[HSE] Ag1 Mg1 Rb1 Te2(100) surface (space group I-4m2, #119), 6.7 Å film: calculated E_g^dir = 1.252 eV
[PBEsol+D3(BJ)] cubic magnesium germanide, antimony-on-magnesium substitution (Sb_{Mg}), 1 in 32: substitutional energy = 1.82 eV
[r²SCAN] Hf3ZrC4 (space group P4/mmm), (110) surface, 11.6 Å film: calculated VBM–CBM gap = 0.00 eV
[r²SCAN] Ag6 Au2 Sb1(010) surface (space group Immm, #71), 13.0 Å film: work function φ = 4.10 eV
[r²SCAN] Ti3Bi (space group Pm-3n), neutral Ti vacancy, 32-atom cell, Ti-rich: energy of formation = 1.01 eV
[HSE12s] In2 Te1(100) surface (space group Cmcm, #63), 6.5 Å film: DOS near E_F (about ±0.2 eV) = 0.304 states/eV per atom
[GGA-PBEsol] Au4 Ti1 (space group I4/m, #87), aluminum-on-gold substitution (Al_{Au}), 4.17% Al (remark: doubtful: the average over energy may be far from the value at the Fermi level itself, and can even change the other way): DOS near E_F (about ±0.4 eV) = 0.733 states/eV per atom
[GGA-PBEsol] K2 Nb1 O4 Rb1(100) surface (space group I-42m, #121), 11.8 Å film: surface energy γ = 0.35 J/m2
[r²SCAN] Ag2 Pd3 S1(001) surface (space group P4132, #213), 5.4 Å film: work function φ = 4.96 eV
[r²SCAN] In2Ga6As2Bi5Sb (space group Fmm2): enthalpy of formation = -0.10 eV atom⁻¹
[r²SCAN] Ta4VMo (space group P4/mmm), (101) surface, 12.1 Å film: calculated VBM–CBM gap = 0.00 eV
[HSE06+D3] ordered Hf0.4Zr0.6S1.4Se0.6 (space group Cm, #8), two-dimensional crystal, 1 layer: ionization energy = 6.54 eV
[r²SCAN] Co1 Mn1 P6 (space group C2/m, #12), neutral phosphorus antisite on the cobalt site (P_{Co}), 32-atom cell, from the pure elements: energy of formation = 2.34 eV
[GGA-PBEsol] Cs1 Fe2 Se3 (space group Cmcm, #63): DOS near E_F (about ±0.4 eV) = 0.721 states/eV per atom, spin polarisation in the vicinity of the Fermi level = -6.74 %, highest spin magnetic moment among all atomic sites = 0.290 μ_B; vs expt.: ordered moment = 1.705 μB (single crystal, for Fe, 4 K, single-crystal neutron diffraction)
[r²SCAN] In5 Pt1 Y3(10-10) surface (space group P-62m, #189), 6.4 Å film: surface energy γ = 1.09 J/m2
[vdW-DF] A15 V3Ir (space group Pm-3n): DOS near E_F (about ±0.4 eV) = 0.913 states/eV per atom
[GGA-PBEsol] barium gallate (space group Ama2, #40), neutral gallium monovacancy (V_{Ga}), 42-atom cell: net μ_spin per cell = 1 μ_B, highest spin magnetic moment among all atomic sites = 0.345 μ_B
[PET-MAD-S 1.6 (machine-learned potential)] Ag2 Al6 Ga1 (space group C2/m, #12) (remark: doubtful): enthalpy of formation = 0.02 eV atom⁻¹
[r²SCAN] C1 Ga1 Ti2(11-20) surface (space group R3m, #160), 9.1 Å film: surface energy γ = 2.41 J/m2
[HSE] Ti5NiSb3 (space group P63/mcm): DOS near E_F (about ±0.4 eV) = 0.452 states/eV per atom
[GGA-PBEsol] Co2 Cr1 (space group Cmcm, #63): min. optical phonon freq. at Γ (imag. as negative) = 152.8 cm^-1
[HSEsol] N9 Ta8 V1 (space group Cc, #9), middle pair: DOS near E_F (about ±0.4 eV) = 0.032 states/eV per atom
[LDA] ordered Cd0.25Hg0.25Zn0.5Te (space group I-4, #82): reciprocal of the direction-averaged inverse hole effective mass = 0.112 mₑ, Voigt–Reuss–Hill shear modulus = 17.65 GPa, VRH-averaged elastic modulus E = 47.56 GPa, maximum phonon frequency at Γ (simulation cell) = 198.3 cm^-1, ν_VRH = 0.347, longitudinal sound velocity v_l (polycrystalline) = 3.406 km s⁻¹
[r²SCAN] Ba1 Sb2 Sn1 Zn1 (space group Cc, #9): unit-cell parameter a = 4.757 Å, lattice parameter b = 17.85 Å, lattice parameter c = 7.492 Å